EuGe2 in P6/mmm, +3% biaxial strain parallel to (0001) by PBE => mean Fermi speed 5.997 10⁵ m/s, max. atomic spin moment m_s 7.013 Bohr magnetons
InGa4P4Sb in R3m by MACE-MPA-0 (machine-learned potential) => bulk elastic modulus 66 GPa
monoclinic RbH2PO4 in P21/c by PBE => ΔE_f -1.83 eV per atom [experiment: RbH2PO4 (I-42d): formation enthalpy -2.0248 eV/atom (298 K)]
ordered Sc0.5In0.5N in Cm by SevenNet-0 (machine-learned potential) => volume 15.3 Å3/atom
ZrSiC2 in R3m by PBEsol => directionally averaged hole effective mass (harmonic mean) 0.767 mₑ
cubic BaZrO3 in Pm-3m, +1.2% uniaxial strain along [111] by GW (G0W0 from PBEsol) => calculated energy band gap 4.70 eV [experiment: BaZrO3 (Pm-3m): optical gap 4.76 eV (assuming an indirect gap, at an unstated temperature, from a Tauc plot of transmission, on a single crystal)]
RuCuAl in F-43m by RPBE => lowest ω_opt(Γ) (< 0 if imaginary) 202.1 cm^-1
ordered W0.5Mo0.5Se1.5Te0.5 in P3m1, (0001)-plane biaxial strain: +1.6%, cell clamped out of plane by rev-vdW-DF2 => strain energy 6.644 meV atom⁻¹, average in-plane stress (σ_xx + σ_yy)/2 (tensile > 0) 3.075 GPa